First-principles data

Calculations on orthorhombic MnPd₄In in Cmcm, No. 63 with r²SCAN yield a formation enthalpy of -0.49 eV atom⁻¹.
Calculations on tetragonal Pd₅ZnI in P4/mmm, No. 123 with r²SCAN yield a volume per atom of 17.3 Å³/atom.
With r2SCAN+rVV10, we obtain for monoclinic Cu₂HgGeTe₄ in P2₁/m, No. 11 a formation enthalpy of -0.07 eV atom⁻¹.
With r²SCAN, we obtain for tetragonal LaPd₄Al in P4/mmm, No. 123 a shear modulus of elasticity of 50 GPa and a Young's modulus E of 133 GPa.
Calculations on SbB3O6 in C2 with r²SCAN yield an electron self-trapping energy of 0.80 eV, a self-trapped electron level depth of 2.18 eV and an EST (electron localised on a metal or metalloid) of 0.80 eV.
With r2SCAN+rVV10, we obtain for CaFe4(AsO4)2(SO4)4 in Fddd a magnetization M of 0.00 μB/atom.
Calculations on PbHfO4 in P21212 with HSE06 yield a computed direct band gap of 2.82 eV.
Calculations on orthorhombic Na₃TaP₂ in Ibam, No. 72 with r2SCAN+rVV10 yield a volume per atom of 22.4 Å³/atom.
With DD-r2SCANH with spin-orbit coupling, we obtain for rhombohedral CuMgBe₂AlO₅ in R3m, No. 160 a DD-r²SCANH Eg(min. direct) − Eg(fundamental) of 0.09 eV.
With r2SCAN+rVV10, we obtain for NaInGeSe4 in P21 a density ρ of 4.18 g/cm3, an energy relative to competing phases of 45 meV atom⁻¹ and a cohesive energy of 3.33 eV atom⁻¹.
With band alignment (HSE06, as a correction to r2SCAN), we obtain for monoclinic SrSO₄ (100) in P2₁/c, No. 14 (against: SiC) a HSE06 conduction band offset relative to cubic SiC of 3.70 eV, a HSE06 hole injection barrier from cubic SiC of 2.09 eV and a lower of the HSE06 electron and hole injection barriers from cubic SiC at the lowest-energy surface of 2.09 eV.
With r2SCAN+rVV10, we obtain for rhombohedral Ba₂CeN₂ in R3̄m, No. 166 a volume per atom of 25.2 Å³/atom.
Calculations on monoclinic CsNaGeSi₅As₆ in P2₁/m, No. 11 with r²SCAN yield a shear modulus of elasticity of 18 GPa and a Young's modulus E of 45 GPa.
Calculations on triclinic Na₂CaP₂O₇ (001) in P1̄, No. 2 (different surface termination) with r²SCAN (remark: perhaps lowered by a distortion) yield a surface energy σ of 0.51 J m-2.
With r2SCAN+U, we obtain for orthorhombic Y₃Bi₅O₁₂ in P2₁2₁2₁, No. 19 a formation enthalpy of -2.32 eV atom⁻¹.
Calculations on rhombohedral LiCeZn₇Co₁₅S₃₂ in R3m, No. 160 with r²SCAN yield a magnetization M of 0.00 μB/atom.
With r²SCAN, we obtain for a neutral O vacancy in MgInAlO4 in P4122 a vacancy-induced change in total magnetic moment of 0.00 μB.
With r²SCAN, we obtain for monoclinic NaSrBO₃ in P2₁/c, No. 14 a density ρ of 3.86 g/cm3, an energy relative to competing phases of -32 meV atom⁻¹ and a cohesive energy of 5.69 eV atom⁻¹. When NaSrBO3 (P21/c) is measured, the density is 3.824 g/cm³ (X-ray density, powder X-ray diffraction).
With r²SCAN, we obtain for tetragonal SmGaN (110) in P4/nmm, No. 129 a surface energy σ of 0.69 J m-2.
With a hybrid's calculation of manganese's light (HSE06 ΔSCF on r2SCAN+U's structure, scaled to measurement), we obtain for spinel CaY₂S₄ an Eem(Mn²⁺) of 2.37 eV.
With r²SCAN, we obtain for orthorhombic LaGaO₃ (010) a surface energy σ of 1.31 J m-2.
Calculations on K3Na9BiNb3O16 in R3m with HSE06 yield a computed direct band gap of 4.06 eV.
With r²SCAN, we obtain for orthorhombic ScTaC (110) in Imma, No. 74 a work function of 3.59 eV.
Calculations on monoclinic Ta₂Ag (001) in C2/m, No. 12 (slab: large) with RPBE yield an O adsorption energy (RPBE) of 1.88 eV.